- ZrS2 (space group P-3m1), under -4.5% of biaxial strain in the (0001) plane: PBE+D3(BJ) a 3.470 Å, unit-cell parameter c 5.781 Å [experimental value: unstrained ZrS2 (octahedral coordination, P-3m1): a = 3.662, c = 5.813 Å]
- MgCdSe2 (space group P3m1), P substituting for Se (next to 1 Cd and 3 Mg), 12.5% P: PBE a 4.309 Å, unit-cell parameter c 6.998 Å, mean dopant–neighbour distance over the 4 closest atoms 2.538 Å, ΔV/V (per-atom volumes) -0.945 %
- Hf2ZrTi2N5 (space group R-3m), C substituting for N (next to 6 Hf), 5% C: PBEsol a 3.125 Å, unit-cell parameter c 37.94 Å, mean dopant–neighbour distance over the 6 closest atoms 2.234 Å, ΔV/V (per-atom volumes) 0.407 %
- rock-salt BaSe: r2SCAN a 6.645 Å, mass density 4.897 g cm⁻³, average nearest-neighbour interatomic distance 3.322 Å, smallest interatomic separation 3.322 Å [experimental value: a = 6.6 Å, density 5.02 g/cm³ (cubic, 298 K)]